Calculated properties

compound & space group & system & theory & remark & result & experiment \\
\hline
β-Si$_3$N$_4$ & P6$_3$/m & (0001) facet, t$_{film}$ = 5.9 Å & PET-OMat-S (machine-learned potential) & - & γ$_{surf}$ 2.61 J/m² & Si3N4 (phase not stated): mean surface energy 1.8 J/m² (powder, clean, not oxidised) \\
Ti$_6$CN$_5$ & Cmmm & neutral B in an interstitial position ($\mathrm{B_{i}}$), 24-atom supercell, elemental reference states & DFT (r2SCAN) & doubtful: it includes the strain energy of another functional's geometry & defect formation energy 4.96 eV & - \\
β-InSe & P6$_3$/mmc & nanosheet, number of layers: 2 & HSE06@PBE & - & conduction band minimum below the vacuum level 4.37 eV & InSe (layered, R3m): electron affinity 4.45 eV (few layers) \\
TiTaNbC3 & P3m1 & Zr substituting for Nb, 1 in 4 & DFT (PBE) & - & electronic DOS in a window of about ±0.4 eV centered on the Fermi energy 0.318 states/eV per atom & - \\
ordered SbTe$_{0.5}$Se$_{0.5}$ & P3m1 & neutral O in an interstitial position ($\mathrm{O_{i}}$), 36 atoms per supercell & PBE+D3(BJ) & - & maximum atomic displacement in the host lattice 0.510 Å & - \\
Hf$_2$ZrS$_6$ & - & nanosheet & PET-MAD-S 1.6+D3(BJ) (machine-learned potential) & - & average in-plane Young's modulus of the sheet 72.44 N/m & - \\
tausonite (SrTiO$_3$) & - & neutral Sr vacancy defect ($\mathrm{Vac_{Sr}}$), 35 atoms per supercell & DFT (r2SCAN) & - & mean outward displacement of first-shell atoms from the defect site 0.076 Å; maximum atomic displacement in the host lattice 0.089 Å & - \\
alpha-cristobalite-like CO$_2$ & P4$_1$2$_1$2 & (100) facet, t$_{film}$ = 8.1 Å & DFT (PBEsol) & - & computed band gap 4.76 eV & - \\
CrMoO$_6$ & Pm & - & LDA+U & doubtful: it relaxed to a cell whose proportions differ from the given one's by over 8% & electron effective mass 1.40 mₑ & - \\
ordered Sn$_{0.1}$Si$_{0.4}$Ge$_{0.5}$ & I$\bar{4}$m2 & neutral interstitial Si ($\mathrm{Si_{i}}$), 30-atom supercell, elemental reference states & DFT-LDA & doubtful: it includes the strain energy of another functional's geometry & defect formation energy 3.22 eV & - \\
ordered Hf$_{0.5}$Ti$_{0.5}$IrSi$_2$ & Pm & neutral Hf vacancy defect ($\mathrm{Vac_{Hf}}$), 32-atom supercell, elemental reference states & r2SCAN+D3(BJ)-ATM & - & defect formation energy 1.28 eV & - \\
P-AuBr & - & nanosheet, number of layers: 2 & PBE+D3 & - & valence band maximum below the vacuum level 5.03 eV & - \\
CdAl$_2$HfO$_6$ & P$\bar{3}$m1 & - & DFT (PBE) & - & cell volume per atom 11.5 Å^3/atom & - \\
EuFe2As2 & I4/mmm & (101) surface, 11.0 Å film & DFT (PBEsol) & - & average nearest-neighbor distance 2.415 Å; extent of the slab's atomic coordinates along the surface normal 10.20 Å; shortest interatomic distance d$_{min}$ 2.253 Å & - \\
CoNiSi$_2$ & Pmm2 & (110) facet, t$_{film}$ = 8.6 Å & DFT-LDA & - & work function 5.03 eV & - \\
TiTaSi2 & Immm & Al substituting for Si, under +1% of biaxial strain in the (010) plane (on the ordered crystal's own axes), 1 in 16 & DFT (PBE) & - & electronic DOS in a window of about ±0.4 eV centered on the Fermi energy 0.527 states/eV per atom & - \\
B2NP & R3m & - & DFT (PBEsol) & - & computed band gap 0.20 eV & - \\
polar orthorhombic ZrO$_2$ & - & - & DFT (r2SCAN) & - & formation energy -3.73 eV/atom & ZrO2 (monoclinic, P21/c): formation enthalpy -258.5 kcal/mol, or -3.737 eV/atom (298 K) \\
Zr$_2$GaBi & Amm2 & - & DFT (PBE) & - & electronic DOS in a window of about ±0.2 eV centered on the Fermi energy 0.364 states/eV per atom; average Fermi velocity 3.631 10⁵ m/s & - \\
BaMg4Si3 & P4/mmm & neutral Si vacancy (8-fold site), 32-atom cell, from the pure elements & PET-MAD-S 1.6 (machine-learned potential) & - & defect formation energy 2.00 eV & - \\
GeTiO$_3$ & R$\bar{3}$ & nanosheet, number of layers: 2 & DFT (PBE) & - & computed band gap 1.35 eV & - \\
ordered Cd$_{0.8}$Zn$_{0.2}$Se$_{0.2}$S$_{0.8}$ & Cm & - & PET-OMAD-S (machine-learned potential) & - & S-wave velocity of the polycrystalline material 1.953 km s⁻¹; Debye temperature Θ$_D$ from the average sound velocity 226.5 K & - \\
NaAgO & F-43m & (110) surface, 4.0 Å film & HSEsol & - & conduction band minimum below the vacuum level 3.71 eV & - \\
spinel CdIn$_2$O$_4$ & - & neutral Cd vacancy defect ($\mathrm{Vac_{Cd}}$), 28 atoms per supercell & DFT (PBE) & - & mean outward displacement of first-shell atoms from the defect site 0.124 Å; maximum atomic displacement in the host lattice 0.133 Å & - \\
ordered In$_{0.5}$Ga$_{0.5}$Se & P6$_3$mc & nanosheet, number of layers: 3 & SevenNet-l3i5+D3(BJ) (machine-learned potential) & - & cleaving energy 0.30 J/m² & - \\
ordered Hf$_{0.5}$Zr$_{0.5}$GeO$_4$ & I$\bar{4}$ & - & DFT (PBEsol) & - & electron effective mass 0.85 mₑ & - \\
Li4SSe & R-3m & As substituting for S, 25% As & DFT (PBE) & - & total spin moment per cell 1 Bohr magnetons; largest local magnetic moment (spin contribution) 0.244 Bohr magnetons & - \\
HfPtS4 & - & sheet & DFT (PBEsol) & - & valence band maximum below the vacuum level 6.01 eV & - \\
ordered Sc$_{0.75}$Al$_{0.25}$N & C2/m & - & DFT (PBE) & doubtful: the gap is so narrow that the bands may be inverted & hole conductivity effective mass (directional harmonic mean) 0.388 mₑ & - \\
Li4ClF3 & Pm-3m & - & DFT (PBE) & doubtful: the cell and its end members may not have kept one structure & excess enthalpy over a mechanical mixture of Fm$\bar{3}$m LiF and Fm$\bar{3}$m LiCl 154.2 meV/atom & - \\
ordered SrSe$_{0.5}$S$_{0.5}$ & P4/mmm & (110) facet, t$_{film}$ = 12.4 Å & PBE+D3(BJ) & - & conduction band minimum below the vacuum level 2.14 eV & - \\
Mg9ZnCd2O12 & C2/m & - & DFT (PBE) & - & hole conductivity effective mass (directional harmonic mean) 1.030 mₑ; excess enthalpy over a mechanical mixture of R$\bar{3}$m Mg$_3$ZnO$_4$ and R$\bar{3}$m Mg$_3$CdO$_4$ 10.79 meV/atom & - \\